Computed values

Calculations on barite-type barium chromate with vdW-DF-cx yield a volume of 15.1 Å³/atom. In experiments on it, the volume is 15.38 Å³/atom (diffraction).
With r2SCAN0, we obtain for wurtzite-derived N3PZn2 a volume of 10.3 Å³/atom.
With revPBE+D3, we obtain for CdI2-type manganese(II) iodide (remark: D3 may have made this false) a lattice constant a of 4.042 Å and a lattice constant c of 6.607 Å. Experiment gives MnI2 (P-3m1) a = 4.146, c = 6.829 Å (CdI2 type, 298 K).
Calculations on CdCsTe3Tm in Cmcm with r2SCAN+D4 yield a volume of 37.0 Å³/atom. In the lab, it shows a volume of 36.54 Å³/atom (293 K, diffraction).
With OFR2, we obtain for AlPd2 in Pnma a formation energy of -0.81 eV/atom.
With r2SCAN+rVV10, we obtain for gallium nitride a formation energy of -0.71 eV/atom. Measurements on it find a formation enthalpy of -0.54 eV/atom.
Calculations on gadolinium hexaboride in Pm-3m with vdW-DF-cx yield a lattice constant a of 4.105 Å. Experimentally, it has a = 4.111 Å (CaB6 type).
Calculations on GeTe4Zr in Cmc2_1 with OFR2 yield a volume of 29.5 Å³/atom. In experiments on it, the volume is 29.04 Å³/atom (150 K, diffraction).